DFT results

Crystal & Symmetry & Case & Theory & Result & experimental value \\
\hline
L12-ordered CoPt$_{3}$ & - & spins parallel & DFT (PBEsol) & DOS near E$_{F}$ (about ±0.4 eV) 1.330 states/eV per atom; spin polarisation near the Fermi level -42.10 %; largest local magnetic moment (spin contribution) 1.903 μ_B & CoPt3 (Pm-3m): ordered moment = 1.64 μB (for Co, polarized neutron diffraction) \\
ZnGe$_{2}$O$_{5}$ & C2/c & - & rigid-ion Morse (force field) & cell volume per atom 11.3 Å³ per atom & - \\